Calculated properties

* GaAsP2Se6 (P21), (100) biaxial strain, ε∥ = +2%, ε⊥ = 0: DFT (LDA) calculated lowest direct band-gap energy E_dir 0.623 eV
* NiFeTe2 (P-3m1), biaxially strained by -1.2% in the (11-20) plane: DFT-PBE V/N 18 A^3/atom
* Ni3PtSi4 (Pm): DFT-PBE electronic density of states near the Fermi level (within about 0.4 eV) 0.274 states/eV per atom
* PtSSe (C2): PBE+D3(BJ) V/N 19 A^3/atom
* AuCo3 (Pm-3m), uniaxially strained by +1.5% along [111]: PET-OMat-S (machine-learned potential) E_strained − E_unstrained 2.480 meV per atom, σ (uniaxial, tension positive) 4.124 GPa
* Co7LuO12 (Immm): PBE+U calculated Eg sampled on the k-grid (possibly larger than the full-zone gap, set to 0 when less than 0.1 eV) 0.83 eV
* Sr2BiTaO6 (P21/c): vdW-DF-C09 V/N 15 A^3/atom
* InAlPSb (R3m): DFT-PBE density ρ 4.339 g/cc, mean NN distance 2.509 angstrom, cell length a 4.312 angstrom, c 20.99 angstrom, mean bond length between the Al site and its 4 nearest neighbours 2.590 angstrom
* Al2BiLaO6 (I-42m): DFT-r2SCAN V/N 11 A^3/atom
* PtTiS2Se2 (P-3m1): rev-vdW-DF2 formation energy per atom -0.8 eV per atom
* tetragonal MoSi2, (110) biaxial strain, ε∥ = +2%, ε⊥ = 0: CHGNet 0.3.0 (machine-learned potential) E_strained − E_unstrained 12.49 meV per atom, ⟨σ∥⟩ (tension positive) 6.551 GPa
* Bi3Sb (R3m): DFT-PBEsol lowest Γ-point phonon frequency excluding acoustic modes (imaginary reported as negative) 48.89 cm-1
* Sn3In (Fm-3m): PET-MAD-S 1.6 (machine-learned potential) V/N 27 A^3/atom
* WHf3O8 (Amm2): PET-OMat-S (machine-learned potential) V/N 11 A^3/atom
* SnSi4Ge5 (Imm2): GFN1-xTB (tight binding) lowest Γ-point phonon frequency excluding acoustic modes (imaginary reported as negative) 45.17 cm-1
* Cu (Fm-3m): DFT-r2SCAN DOS(EF) 0.285 states/eV per atom, avg. Fermi velocity vF 11.55 10⁵ m/s, isotropic shear modulus μ (Hill approximation) 57.06 GPa, VRH Young's modulus 153.1 GPa, elastic stiffness c11 198.2 GPa, elastic stiffness c12 141.9 GPa; vs experimental value: shear modulus = 48.3 GPa (293 K, isotropic aggregate), Young's modulus = 120 GPa (hard drawn), C11 = 167 GPa (fcc, 300 K, electromagnetic acoustic resonance), C12 = 123 GPa (fcc, single crystal, 298 K)
* BiSnSbTe4, free-standing 2D crystal: HSE06@PBE electron affinity 4.2 eV
* PtPd3SiGe3 (Pm): DFT-PBE electronic density of states near the Fermi level (within about 0.2 eV) 0.265 states/eV per atom
* MgZnO2 (P-6m2), -0.75% biaxial strain in the (10-10) plane: DFT-PBEsol average electron effective mass 0.24 m₀
* Lu2AsPO8 (I-4m2), biaxially strained by -1.6% in the (100) plane: SevenNet-0+D3(BJ) (machine-learned potential) V/N 12 A^3/atom
* AsTe (P63/mmc), starting prototype: wurtzite: DFT-r2SCAN formation energy per atom 0.3 eV per atom
* CdCu2SiSe4 (I-4), uniaxially strained by +0.5% along [001]: PET-MAD-S 1.6 (machine-learned potential) V/N 23 A^3/atom
* AlGa3N4 (Cm), biaxially strained by -3% in the (010) plane: DFT-PBEsol calculated lowest direct band-gap energy E_dir 2.380 eV; vs experimental value: AlGa3N4 (alloy, P63mc): band gap = 3.95 eV (film, 106 nm, 300 K, spectroscopic ellipsometry)
* HfZrVSe6, sheet, +0.5% biaxial strain in its plane: PET-OMat-S (machine-learned potential) E_strained − E_unstrained 0.249 meV per atom, average in-plane stress (tensile positive) 0.458 N/m
* Sn2AuAgNi4 (P4/mmm), biaxially strained by +1.5% in the (001) plane: DFT-PBE cell length a 4.440 angstrom, c 6.058 angstrom, density ρ 10.80 g/cc, mean NN distance 2.685 angstrom, minimum first-shell distance around Ni 2.683 angstrom, longest Ni–neighbour distance in the first coordination sphere 2.692 angstrom
* C14 Laves phase Fe2Nb (P63/mmc), strained +2.25% in shear between [0001] and [1-100]: PET-OMat-S (machine-learned potential) E_strained − E_unstrained 1.259 meV per atom, shear stress 1.364 GPa
* Al2GaTiSb4 (P-4m2): DFT-PBE bulk elastic modulus 47 GPa
* CrVSe2 (C2/m), uniaxially strained by -1.2% along [010]: DFT-PBE V/N 18 A^3/atom
* In3BiSeTe5 (Cm): MACE-MPA-0+D3(BJ) (machine-learned potential) formation energy per atom -0.3 eV per atom
* Zn2Mg2S3Se (P1), Cm ordering, 50% unlike pairs: DFT-r2SCAN V/N 22 A^3/atom
* Al2Ga2SbAs3 (Amm2): DFT-PBEsol cell length a 4.091 angstrom, b lattice parameter 8.191 angstrom, c 11.57 angstrom, density ρ 4.625 g/cc, mean NN distance 2.479 angstrom, minimum first-shell distance around Sb 2.585 angstrom
* NbYO4 (P21/c): DFT-PBE V/N 13 A^3/atom; vs experimental value: NbYO4 (C2/c): volume = 12.22 Å³/atom (diffraction)